PrAlO3 [R-3c] | PBE | clamped-ion dielectric permittivity ε(∞) 4.62
double perovskite Ba₂MgWO₆ [Fm3̄m] | RPBE | clamped-ion dielectric permittivity ε(∞) 4.44
CuSO4 [Pnma] | PBE+D3 | clamped-ion dielectric permittivity ε(∞) 7.28
cubic SrCl₂ | BLYP | clamped-ion dielectric permittivity ε(∞) 2.79 [experimental value: electronic permittivity = 2.86 (Lorentz-oscillator analysis of infrared reflectivity)]